Computed values

Q: What does LDA give for Au2SnSb (R3m)?
A: The N(E) within ~0.2 eV of E_F is 0.452 states/eV per atom and the average band velocity magnitude at E_F is 9.533 10⁵ m/s.

Q: What does r²SCAN give for MgMn2Au3 (P4/mmm) (remark: not the ground state)?
A: The cell volume per atom is 16.9 Å3/atom.

Q: What does BEEF-vdW give for MoGeSi (I4mm)?
A: The cell volume per atom is 14.5 Å3/atom.

Task: estimate the PBEsol result for CrCu2Pd (P4/mmm) (on the lattice of CrPt2Pd).
Answer: calculated E_gap 0.00 eV

Q: What does HSE06 give for SrSiN2 (I-42d)?
A: The calculated lowest direct bandgap is 4.824 eV.
As measured, SrSiN2 (P21/c) has a band gap of 4.2 eV (powder, diffuse reflectance).

Task: estimate the r²SCAN result for PbZnSn2Sb4 (I-4) (P = 4.5 GPa).
Answer: cell volume per atom 32.8 Å3/atom

Q: What does PBEsol give for Gd4P3Sb (Cmmm)?
A: The magnetic moment per atom is 3.49 μ_B/atom.

Task: estimate the LDA result for BaHg2 (Imma) (keeping the BaIn2 lattice) (remark: doubtful).
Answer: N(E) within ~0.2 eV of E_F 0.591 states/eV per atom